At the r2SCAN level, SnSiO4 (space group Cmmm) (remark: doubtful: two programs disagree under PBEsol; without LO-TO splitting) shows a highest optical phonon frequency at Γ of 859 1/cm.
At the MACE-MPA-0 (machine-learned potential) level, TiC3O8 (space group C2/m) (remark: without LO-TO splitting) shows a highest optical phonon frequency at Γ of 1071 1/cm.
According to r2SCAN+rVV10, CdI2-type PtSe2 (remark: doubtful: it relaxed to a cell whose proportions differ from the given one's by over 8%; without LO-TO splitting) has a highest optical phonon frequency at Γ of 227 1/cm.
In experiments on Ge (P63/mmc), the highest zone-centre phonon is 299 cm⁻¹ (4-layer polytype, powder, Raman). At the GFN1-xTB (tight binding) level, hexagonal-diamond Ge (remark: without LO-TO splitting) shows a highest optical phonon frequency at Γ of 232 1/cm.